DFT results

formula & symmetry & case & lab value & method & remark & result \\
\hline
cubic CsK$_2$Sb & - & - & band gap = 1.0 eV (cubic, p-type photocathode) & GW (G0W0@LDA) & - & calculated band gap E$_g$ 1.51 eV \\
α-Ta2C & P-3m1 & -3.6% biaxial strain in the (0001) plane & - & r²SCAN & doubtful & average v$_F$ 4.387 10⁵ m/s \\
RuRh & P4/mmm & - & - & PBEsol & - & transverse wave speed c$_T$ in a polycrystalline solid 3.991 km s⁻¹; Debye temperature Θ$_D$ from the average sound velocity 554.6 K \\
ordered In$_{0.5}$Ga$_{0.5}$As$_{0.5}$P$_{1.5}$ & P3m1 & - & - & LDA & - & calculated band gap E$_g$ 0.00 eV \\
SrAgP & P63/mmc & - & - & LDA & without LO-TO splitting & highest Γ-point phonon frequency 262 cm^-1 \\
InBP2 & R3m & - & - & r²SCAN & doubtful: so small a gap may close between the k-points & calculated band gap E$_g$ 0.05 eV \\
zinc-blende GaN & F-43m & - & GaN (P63mc): volume = 11.52 Å³/atom (diffraction) & r²SCAN & - & atomic volume 11.7 A^3/atom \\
Al$_3$PAs$_2$ & P3m1 & - & - & PBE & - & hole effective mass (harmonic mean over directions) 0.266 m0 \\